Calculated properties

formula  symmetry  functional  volume [Å³/atom]  measured
AgGaSi$_2$As$_4$  I$\bar{4}$2m, #121  r2SCAN  22.4  -
GaAlTeO$_6$  P4$_2$nm, #102  r2SCAN  10.0  -
TaO$_2$F  P3$_1$21, #152  r2SCAN  15.0  -
W$_2$MoS$_6$  P3m1, #156  r2SCAN+rVV10  18.1  -
LiMgTa$_2$O$_4$F  P$\bar{6}$c2, #188  r2SCAN  10.7  -
Ni$_5$O$_8$  Imm2, #44  r2SCAN+U  10.1  -
AlGeSe  R$\bar{3}$m, #166  r2SCAN+rVV10  24.2  -
NaW$_2$SbO$_8$  C2, #5  r2SCAN+rVV10  13.1  -
CdZnSbAs  Pca2$_1$, #29  r2SCAN  24.0  -
Li$_4$FeIr$_2$O$_8$  I4/mmm, #139  r2SCAN  9.1  -
CsGaP  P4$_2$/mcm, #132  r2SCAN  47.9  -
AuCu3-type ScIn$_3$  Pm$\bar{3}$m, #221  r2SCAN  22.6  volume 22.18 Å³/atom (diffraction)